Computed values

* MnIrSn [F4̄3m, no. 216]: DFT-PBEsol energy of formation -0.01 eV/atom
* Zn₂MoO₄(SeO₃) [P2₁, no. 4], using the r²SCAN-relaxed structure: DFT-HSE06 computed band gap 5.30 eV
* BaTi₅O₁₁ [P2₁/c, no. 14]: DFT (LDA) energy of formation -3.44 eV/atom
* Sb2O3 [Fd-3m]: LAK volume 19.0 Å³/atom; vs experiment: volume = 17.34 Å³/atom (diffraction)
* portlandite (Ca(OH)₂): DFT-PBEsol lattice constant a 3.561 Å, lattice constant c 4.766 Å; vs experiment: a = 3.593 Å (portlandite, cadmium iodide type)
* Cs₅P₅Se₁₂ [P4̄, no. 81]: DFT-PBEsol volume 32.7 Å³/atom; vs experiment: volume = 33.46 Å³/atom (292 K, diffraction)
* CsBi4Te6 [C2/m], on the r2SCAN+rVV10 structure: G0W0@HSE06 computed band gap 0.79 eV; vs experiment: band gap = 0.1 eV (powder, 295 K, infrared diffuse reflectance)
* β-K2SO4-type Tl₂SeO₄: HSE06+D3 (remark: D3 may have made this false) computed least direct gap 4.94 eV
* MgCu2-type GdAl₂: optB86b-vdW energy of formation -0.55 eV/atom
* IrAs3 [Im-3]: PBE0 energy of formation -0.59 eV/atom
* wulfenite (PbMoO₄) [I4₁/a, no. 88]: r2SCANh energy of formation -1.94 eV/atom; vs experiment: formation enthalpy = -1051.9 kJ/mol (wulfenite, 298.15 K)
* pyrite FeS₂: r2SCAN0 Debye temperature 717 K; vs experiment: Debye temperature = 630 K (representative value)
* HfB₂O₅ [P2₁/c, no. 14]: DFT-PBEsol energy of formation -2.90 eV/atom
* TlBiTe2 [R-3m]: AM05 volume 34.4 Å³/atom
* CsTmCdTe₃ [Cmcm, no. 63]: DFT-PBEsol volume 35.6 Å³/atom; vs experiment: volume = 36.54 Å³/atom (293 K, diffraction)
* Gd₃Ga₅O₁₂ garnet: DFT (LDA) elastic constant C33 293 GPa, elastic constant C44 87.3 GPa, elastic constant C66 87.3 GPa; vs experiment: C44 = 90.42 GPa (garnet, single crystal)
* CrC₆O₆ [Pnma, no. 62], r2SCAN+rVV10 optimized structure: diffusion Monte Carlo cohesive energy 5.67 eV per atom
* hausmannite (Mn₃O₄): DFT-HSE06 (remark: the highest of several in any direction) LO phonon at Γ 724 cm⁻¹
* CsCl-type TlCl: r2SCAN-L TO phonon at Γ 48.8 cm⁻¹; vs experiment: zone-centre TO phonon = 63.7 cm⁻¹ (single crystal, 298 K)
* Fe2VSn [Fm-3m]: MACE-MPA-0 (a learned potential that was trained on PBE), at its own relaxed structure and not DFT's energy of formation -0.01 eV/atom
* kyawthuite (BiSbO₄) [C2/c, no. 15]: r2SCAN+D3 lattice constant a 12.012 Å, lattice constant b 4.904 Å, lattice constant c 5.464 Å, cell angle β 105.60 degrees; vs experiment: b = 4.889 Å (powder XRD, on the paper's own axes)
* C40 VSi₂: OFR2 energy of formation -0.44 eV/atom; vs experiment: formation enthalpy = -125.52 kJ/mol (298 K)
* antifluorite K2O [Fm-3m]: DFT-PBE energy of formation -1.02 eV/atom; vs experiment: formation enthalpy = -86.4 kcal/mol (anti-fluorite, 298 K)
* sursassite (Mn₂Al₃Si₃O₁₁(OH)₃): HSE06+D3 (remark: D3 may have made this false; near a switch in D3) bulk modulus 151 GPa
* YBCO (Ba2YCu3O7): HSEsol Debye temperature 459 K; vs experiment: Debye temperature = 430 K (calorimetric, low-temperature limit)
* perovskite BaSnO₃: BLYP energy of formation -2.15 eV/atom
* alpha-Cr: revTPSS computed band gap 0.00 eV; vs experiment: band gap = 0 eV (a metal, no gap)
* cubic perovskite TlMnCl3 [Pm-3m]: rVV10 spin moment of Mn 4.20 μB; vs experiment: TlMnCl3 (phase not stated): ordered moment = 4.7 μB (for Mn, 77 K)
* KAg₂PS₄ [I4̄2m, no. 121]: rVV10 volume 23.0 Å³/atom; vs experiment: volume = 22.56 Å³/atom (diffraction)
* tetragonal BiOBr [P4/nmm, no. 129]: r2SCAN+D4 highest phonon at Γ with LO-TO splitting 525 cm⁻¹
* vacancy-ordered double perovskite Cs₂SnBr₆: HSE06+D3 computed band gap 2.46 eV
* HoIr [Pm-3m]: DFT-PBEsol energy of formation -0.82 eV/atom; vs experiment: formation enthalpy = -161 kJ/mol (298 K, high temperature calorimetry)